- ordered CuSe₀.₅Te₀.₅ (P-6m2), under uniaxial strain of +1.6% in the [0001] direction, other dimensions fixed: LDA (remark: without LO-TO splitting) highest optical phonon frequency at Γ 185 cm⁻¹
- KAuSeO₆ (P312), under 12 GPa: PBE (remark: without LO-TO splitting) highest optical phonon frequency at Γ 704 cm⁻¹
- 1T-TiSe₂: rev-vdW-DF2 (remark: without LO-TO splitting) highest optical phonon frequency at Γ 298 cm⁻¹
- RuCoAl₂ (P4/mmm), under 3 GPa: PET-OMat-S (machine-learned potential) (remark: without LO-TO splitting) highest optical phonon frequency at Γ 375 cm⁻¹
- ordered WGe₀.₅Si₁.₅ (Cm): PET-MAD-S 1.6 (machine-learned potential) (remark: without LO-TO splitting) highest optical phonon frequency at Γ 423 cm⁻¹
- Li6BiSbO8 (P2): MACE-MPA-0 (machine-learned potential) (remark: without LO-TO splitting) highest optical phonon frequency at Γ 644 cm⁻¹
- PdSi (F-43m), under 12 GPa: MACE-MPA-0 (machine-learned potential) (remark: without LO-TO splitting) highest optical phonon frequency at Γ 359 cm⁻¹
- Ti₄MoN₃ (P6₃/mmc): PET-OMat-S (machine-learned potential) (remark: without LO-TO splitting) highest optical phonon frequency at Γ 565 cm⁻¹
- MoTe₂, freestanding sheet: RPBE (remark: without LO-TO splitting) highest optical phonon frequency at Γ 280 cm⁻¹
- Ti₃AlSi₂ (P6₃/mmc): PET-MAD-S 1.6 (machine-learned potential) (remark: without LO-TO splitting) highest optical phonon frequency at Γ 454 cm⁻¹
- Al₆InN₇ (R-3m): PET-OMat-S (machine-learned potential) (remark: without LO-TO splitting) highest optical phonon frequency at Γ 785 cm⁻¹
- Cd8STe7 (Pmmm): PET-OMAD-S (machine-learned potential) (remark: without LO-TO splitting) highest optical phonon frequency at Γ 166 cm⁻¹
- IrPdSi₂ (Pmm2): PBE (remark: without LO-TO splitting) highest optical phonon frequency at Γ 360 cm⁻¹
- rock-salt TaC (Fm-3m): PBEsol (remark: without LO-TO splitting) highest optical phonon frequency at Γ 563 cm⁻¹
- ordered In₀.₅Ga₀.₅Se (Pmn2₁): PBEsol (remark: without LO-TO splitting) highest optical phonon frequency at Γ 260 cm⁻¹
- MoAg (Cmmm), under uniaxial strain of -2.4% in the [100] direction: PBE (remark: without LO-TO splitting) highest optical phonon frequency at Γ 194 cm⁻¹
- hcp Cu: revPBE (remark: without LO-TO splitting) highest optical phonon frequency at Γ 229 cm⁻¹
- ordered Cd₀.₅Hg₀.₅Te (P-4m2), under uniaxial strain of -1% in the [100] direction: PET-MAD-S 1.6 (machine-learned potential) (remark: without LO-TO splitting) highest optical phonon frequency at Γ 142 cm⁻¹
- Ta₄C₅ (I4/m): SevenNet-l3i5 (machine-learned potential) (remark: without LO-TO splitting) highest optical phonon frequency at Γ 689 cm⁻¹
- AgBr (F-43m), +1.5% biaxial strain in the (001) plane: PBE (remark: without LO-TO splitting) highest optical phonon frequency at Γ 97 cm⁻¹; vs lab value: unstrained AgBr (Fm-3m): highest zone-centre phonon = 79 cm⁻¹ (290 K, far-infrared reflection)
- AgCdC₁₂ (P6/mmm): PET-OMAD-S (machine-learned potential) (remark: without LO-TO splitting) highest optical phonon frequency at Γ 1544 cm⁻¹
- Sr2CdFeO4 (I4/mmm): PET-OMat-S (machine-learned potential) (remark: without LO-TO splitting) highest optical phonon frequency at Γ 543 cm⁻¹
- Li₂TaSbO₆ (R-3): AM05 (remark: without LO-TO splitting) highest optical phonon frequency at Γ 822 cm⁻¹
- Cd2ZnTe3 (Imm2), -0.75% uniaxial strain along [001]: bond-order (force field) (remark: without LO-TO splitting) highest optical phonon frequency at Γ 234 cm⁻¹